First-principles data

B2 MgTl by DFT-PBEsol => atomic volume 24 Å³/atom [observed: volume 23.88 Å³/atom (diffraction)]
ordered ThSe0.5S0.5 (R-3m, No. 166) by DFT-r2SCAN => net magnetic moment μ 0.0 μ_B/atom
Ba2ScRh3 (10-11) (R-3m, No. 166) by DFT-r2SCAN => electron work function 2.1 eV
As in Si(001) under −1.2% strain exposed to Al at Δμ_Al = −0.425 eV by DFT-r2SCAN => surface free energy 1.41 J/m^2, surface-clearing potential -0.506 eV, phase-boundary distance 0.081 eV, ΔE (segregation) -1.41 eV
LiSi5BO12 (P1, No. 1) by DD-r2SCANH => DD-r2SCANH minimum direct gap minus fundamental gap 0.00 eV
TaVO5 (P4/n) by DFT-r2SCAN => density 5.70 g cm⁻³, energy above the convex hull of competing phases 26 meV/atom, cohesion energy 6.64 eV per atom
BaCdI4 (C2/c, No. 15) by HSE06+D3 => atomic volume 40 Å³/atom
PbB2TeO6 (R-3, No. 148) by DFT-HSE06 => calculated Eg 3.4 eV
Rb2AgRhCl6 (P-3m1) by r2SCAN+rVV10 => density 3.70 g cm⁻³, energy above the convex hull of competing phases 14 meV/atom, cohesion energy 3.31 eV per atom
Ti2Nb3Ge3 (Cmcm, No. 63) by DFT-r2SCAN => net magnetic moment μ 0.0 μ_B/atom
LaCoSi3 (1 1 2) (I4mm, No. 107), treated as non-magnetic by DFT-r2SCAN => E_surf 1.3 J/m^2
F–Si–Si(O)–CH3 dimers at +1% strain by Quantum ESPRESSO (PBE, equivalent core) => shift of the oxygen 1s core level -1.36 eV, Si 2p core-level shift of the left atom 0.91 eV, Si 2p XPS shift of the right-hand atom 0.60 eV